We ran rev-vdW-DF2 on SnSb2Te4 in #166 (remark: doubtful: the gap is so narrow that the bands may be crossed or inverted) and found that its theoretical electronic band gap is 0.08 eV.

When Sc2InN3 (scandium indium nitride) in #12 is calculated with DFT-PBEsol, the theoretical electronic band gap is 0.94 eV.

We ran DFT-r2SCAN on MoFe2B4 in Immm (+2.25% biaxial strain in the (100) plane) and found that its theoretical electronic band gap is 0.00 eV.

When Sr2ScNbO6 (strontium scandium niobium oxide) in #38 (-1.5% biaxial strain in the (010) plane) is calculated with HSEsol (remark: doubtful: the step to a band edge, which was taken from another method's bands, may not hold here), the theoretical electronic band gap is 2.61 eV.

When MgCdHgTe3 (magnesium cadmium mercury telluride) in #156 is calculated with GW (G0W0@PBEsol), the theoretical electronic band gap is 0.81 eV.

When NbSiC2 in #156 is calculated with LDA (VWN), the theoretical electronic band gap is 0.00 eV.

When Ga4TeSeS2 in #156 (-1.2% biaxial strain in the (0001) plane) is calculated with DFT (LDA), the theoretical electronic band gap is 0.19 eV.

When tetragonal perovskite barium titanate (-2.4% biaxial strain in the (001) plane) is calculated with HSE03, the theoretical electronic band gap is 3.07 eV. In the lab, unstrained BaTiO3 (P4mm) shows a band gap of 3.1 eV (bulk).

We ran DFT-PBEsol on intermetallic IrMn in #65 (remark: not the ground state) and found that its theoretical electronic band gap is 0.00 eV.

We ran DFT-r2SCAN on Cu2PbO2 (copper lead oxide) in #15 and found that its theoretical electronic band gap is 0.87 eV. As measured, Cu2PbO2 (C2/c) has a band gap of 1.7 eV (powder, optical measurement).

We ran DFT-PBEsol on ZrWO5 (zirconium tungsten oxide) in #6 (+2% biaxial strain in the (001) plane) and found that its theoretical electronic band gap is 0.64 eV.

When KC8 (potassium graphite) in #191 is calculated with DFT-PBEsol, the theoretical electronic band gap is 0.00 eV. Measurements on KC8 (Fddd) find a band gap of 0 eV (a metal, no gap).

We ran DFT-r2SCAN on intermetallic Sr2Pt2Cd in #71 (+4.5% shear strain between [100] and [010]) and found that its theoretical electronic band gap is 0.00 eV.

We ran r2SCANh on GeSi2O6 in #21 (at 3 GPa) and found that its theoretical electronic band gap is 6.05 eV.

When MgSc2C2 in P-6m2 is calculated with DFT-PBEsol (remark: doubtful: the gap is so narrow that the bands may be crossed or inverted), the theoretical electronic band gap is 0.09 eV.

We ran GW (G0W0@PBEsol) on rock salt sodium chloride in #225 (+2% uniaxial strain along [001], other dimensions held) and found that its theoretical electronic band gap is 7.91 eV. In the lab, unstrained NaCl (Fm-3m) shows an optical gap of 7.9 eV (lowest absorption peak).

When matlockite (PbFCl) is calculated with HSE06@PBE, the theoretical electronic band gap is 4.44 eV. In experiments on it, the optical gap is 4.59 eV (single crystal, transmission edge).

We ran GW (G0W0@PBEsol) on 2H-CuGaO2 in P63/mmc and found that its theoretical electronic band gap is 2.27 eV. Experimentally, CuGaO2 (delafossite) has an optical gap of 3.6 eV (direct absorption edge).

When Ga8TeSe7 in #156 (-0.8% biaxial strain in the (0001) plane) is calculated with PBEsol+D3, the theoretical electronic band gap is 0.54 eV.

We ran HSE06@PBE on CsRbSr2I6 (cesium rubidium strontium iodide) in #123 and found that its theoretical electronic band gap is 4.40 eV.

When B1 lead telluride (+2.4% uniaxial strain along [001]) is calculated with PBE0, the theoretical electronic band gap is 1.72 eV. When unstrained PbTe (rock salt, Fm-3m) is measured, the band gap is 0.19 eV (4 K, earlier experiment).

We ran DFT-PBE on SnSi4C in Cm (-2.25% biaxial strain in the (010) plane) and found that its theoretical electronic band gap is 0.00 eV.

We ran revPBE on CuInPI in #24 and found that its theoretical electronic band gap is 0.36 eV.

We ran HSE06@PBE on InGaSSe in #160 and found that its theoretical electronic band gap is 1.34 eV.